DFT-PBE run on SnGe2C2 (space group R3m) finished: V/N = 15.8 Å3/atom
PBE0@PBE run on Ba2HfZrO6 (space group P4/mmm), at 4.5 GPa finished: computed minimum vertical band gap = 6.115 eV
rev-vdW-DF2 run on Mo₄S₅SeTe₂ (space group Cm, #8), -1.5% biaxial strain in the (100) plane finished: strain energy = 6.386 meV/atom, average in-plane normal stress (+ tensile, − compressive) = -3.367 GPa
DFT-PBE run on NbWS₄, two-dimensional (2D) nanosheet, on the lattice of NbWSe4 finished: electron work function = 6.03 eV
MACE-MPA-0 (machine-learned potential) run on GeBi2Te4, sheet, +0.8% biaxial strain in its plane finished: strain energy = 0.816 meV/atom, mean in-plane 2D stress (positive = tensile) = 0.687 N/m
MACE-MPA-0 (machine-learned potential) run on CaMn₂PAs (space group I4mm, #107) (remark: doubtful: it relaxed to a cell whose proportions differ from the given one's by over 8%) finished: V/N = 16.8 Å3/atom
DFT-PBEsol run on GaAlPAs (space group P3m1, #156), -1% biaxial strain in the (0001) plane finished: V/N = 21.2 Å3/atom
DFT-PBEsol run on WAu (space group Pm3̄m, #221) finished: computed energy gap = 0.00 eV
AM05 run on TiBiFe₂O₆ (space group R3, #146), at 3 GPa finished: electronic DOS in a window of about ±0.2 eV centered on the Fermi energy = 0.830 states/eV per atom, spin polarisation in the vicinity of the Fermi level = 15.20 %, maximum spin magnetic moment on a single atom = 3.373 μ_B
PET-OMat-S (machine-learned potential) run on WNb3Mo2C3 (space group P3m1) finished: V/N = 13.4 Å3/atom
DFT (LDA) run on TaTe₂ (space group P6₃/mmc, #194) finished: electronic DOS in a window of about ±0.2 eV centered on the Fermi energy = 0.951 states/eV per atom
DFT (LDA) run on SnPSe₃ (space group P2₁/c, #14), -2% uniaxial strain along [100] finished: harmonic mean of the directional hole effective masses = 0.431 m_e, strain energy = 1.188 meV/atom, σ_uniaxial (tensile > 0) = -0.792 GPa
DFT-PBE run on TiWO₅ (space group Pmn2₁, #31), -1.5% biaxial strain in the (100) plane finished: CBM effective mass = 0.66 m_e
DFT-r2SCAN run on AlSb, +4.5% biaxial strain in the (111) plane finished: strain energy = 41.36 meV/atom, average in-plane normal stress (+ tensile, − compressive) = 4.803 GPa
DFT-PBEsol run on GeBiSbTe₄, two-dimensional (2D) nanosheet, -1.5% uniaxial strain along a shortest lattice vector finished: transverse in-plane strain ε_trans = 0.432 %
SCAN run on MgZn₃O₄ (space group Amm2, #38), -2.4% biaxial strain in the (010) plane finished: harmonic mean of the directional hole effective masses = 0.720 m_e
GW (G0W0@PBE) run on fluorite MgF2 (space group Fm-3m), -3% uniaxial strain along [110], other dimensions held finished: computed energy gap = 10.27 eV [experiment: unstrained MgF2 (P42/mnm): optical gap = 11.8 eV (single crystal)]
PET-OMat-S (machine-learned potential) run on BaPSe₃ (space group P2₁/c, #14), +1.6% uniaxial strain along [001] finished: V/N = 30.6 Å3/atom [experiment: unstrained BaPSe3 (P21/c): volume = 28.68 Å³/atom (diffraction)]
r²SCAN+rVV10 run on FeCr₂O₄ (space group Fd3̄m, #227), -2% biaxial strain in the (001) plane finished: maximum spin magnetic moment on a single atom = 3.199 μ_B
DFT-PBEsol run on ZrTiO4 (space group Cmmm) finished: cell parameter a = 6.641 Å, lattice parameter b = 6.707 Å, c-axis lattice parameter = 3.108 Å, ρ = 4.873 g/cm³, average nearest-neighbor distance = 1.986 Å, distance from titanium to the closest atom in its first coordination shell = 1.953 Å [experiment: ZrTiO4 (orthorhombic, Pbcn): density = 5.15 g/cm³ (theoretical density from unit cell)]
DFT-PBE run on Al₂SeS, two-dimensional (2D) nanosheet, on the lattice of Ga2SeS finished: E_vac − E_CBM = 4.00 eV
DFT-r2SCAN run on GeSi₃ (space group P2₁/m, #11), at 3 GPa finished: computed minimum vertical band gap = 0.443 eV
DFT-PBEsol run on SiGe (space group Pmma, #51), +2.4% biaxial strain in the (100) plane (remark: without LO-TO splitting) finished: highest Γ-point phonon frequency = 466 cm⁻¹ [experiment: Si0.5Ge0.5 (diamond-type random alloy, Fd-3m): highest zone-centre phonon = 490 cm⁻¹ (film, 300 K, Raman scattering)]
SCAN run on AlF₃ (space group Pm3̄m, #221), +1.5% uniaxial strain along [001] finished: strain energy = 1.360 meV/atom, σ_uniaxial (tensile > 0) = 4.671 GPa